{"formula": "YAg2", "sg": "I4/mmm, no. 139", "xc": "r2SCANh", "volume [Å³/atom]": 21.2}
{"formula": "CsCl-type YIr", "xc": "DFT (PBEsol)", "volume [Å³/atom]": 19.4, "experiment": "volume = 19.65 Å³/atom (diffraction)"}
{"formula": "HgSO4", "sg": "Pmn2_1, no. 31", "xc": "DFT (r2SCAN)", "volume [Å³/atom]": 12.8, "experiment": "volume = 12.65 Å³/atom (diffraction)"}
{"formula": "Na2Ti3O7", "sg": "P2_1/m, no. 11", "xc": "hybrid DFT (HSE06)", "volume [Å³/atom]": 12.1, "experiment": "volume = 12.16 Å³/atom (diffraction)"}
{"formula": "CaZn2P2", "sg": "P-3m1", "xc": "MS2", "volume [Å³/atom]": 18.8, "experiment": "volume = 19.31 Å³/atom (diffraction)"}
{"formula": "Cr3C2", "sg": "Pnma, no. 62", "xc": "PBE0", "volume [Å³/atom]": 9.2, "experiment": "volume = 9.02 Å³/atom (diffraction)"}
{"formula": "Li2CdGeS4", "sg": "Pmn2_1, no. 31", "xc": "LAK", "volume [Å³/atom]": 21.8, "experiment": "volume = 21.10 Å³/atom (296 K, diffraction)"}
{"formula": "BaLa2ZnO5", "sg": "I4/mcm, no. 140", "xc": "HSE06+D3", "volume [Å³/atom]": 14.8, "experiment": "volume = 15.38 Å³/atom (diffraction)"}
{"formula": "Zn3As2", "sg": "P4_2/nmc, no. 137", "xc": "HSE06+D3", "volume [Å³/atom]": 19.7, "experiment": "volume = 20.33 Å³/atom (diffraction)"}
{"formula": "cohenite (Fe3C)", "xc": "DFT (PBEsol)", "volume [Å³/atom]": 9.0, "experiment": "volume = 9.69 Å³/atom (280 K, diffraction)"}
{"formula": "Sm4GaSbS9", "sg": "Aea2, no. 41", "xc": "vdW-DF3-opt2", "volume [Å³/atom]": 22.5, "experiment": "volume = 22.52 Å³/atom (293 K, diffraction)"}
{"formula": "EuZnGeS4", "sg": "Fddd", "xc": "PBE0", "volume [Å³/atom]": 23.5, "experiment": "volume = 23.04 Å³/atom (296 K, diffraction)"}
{"formula": "InAlP2", "sg": "I-42d", "xc": "RPBE", "volume [Å³/atom]": 24.0}
{"formula": "orthorhombic Mo2C", "xc": "DFT (PBE)", "volume [Å³/atom]": 12.5}
{"formula": "Ga2Sn2S5", "sg": "Pna2_1, no. 33", "xc": "SCAN", "volume [Å³/atom]": 23.9, "experiment": "volume = 23.33 Å³/atom (diffraction)"}
{"formula": "ZnSc2S4", "sg": "Fd-3m, no. 227", "xc": "DFT (PBE)", "volume [Å³/atom]": 20.9}
{"formula": "clinopyroxene LiCrGe2O6", "sg": "P2_1/c, no. 14", "xc": "RPBE", "volume [Å³/atom]": 11.7, "experiment": "volume = 10.79 Å³/atom (295 K, diffraction)"}
{"formula": "HfAu2", "sg": "I4/mmm", "xc": "PET-OMat (a learned potential that was trained on PBE), at its own relaxed structure and not DFT's", "volume [Å³/atom]": 18.7}
{"formula": "Nb2CAs MAX phase", "xc": "r2SCAN, at 300 K with vibrations", "volume [Å³/atom]": 14.5}
{"formula": "O'3-NaNiO2", "sg": "C2/m, no. 12", "xc": "r2SCAN+D3", "volume [Å³/atom]": 9.6, "experiment": "volume = 9.98 Å³/atom (diffraction)"}
{"formula": "TiS3", "sg": "P21/m", "xc": "DFT (PBEsol)", "volume [Å³/atom]": 18.1, "experiment": "volume = 18.12 Å³/atom (293 K, diffraction)"}
{"formula": "TiFe", "sg": "Pm-3m", "xc": "r2SCAN+D3", "volume [Å³/atom]": 12.5, "experiment": "volume = 13.18 Å³/atom (diffraction)"}
{"formula": "double perovskite Ca3WO6", "xc": "revTPSS", "volume [Å³/atom]": 12.9, "experiment": "volume = 12.91 Å³/atom (diffraction)"}
{"formula": "ZnSb2O6", "sg": "P4_2/mnm, no. 136", "xc": "RPBE", "volume [Å³/atom]": 12.1, "experiment": "volume = 11.19 Å³/atom (diffraction)"}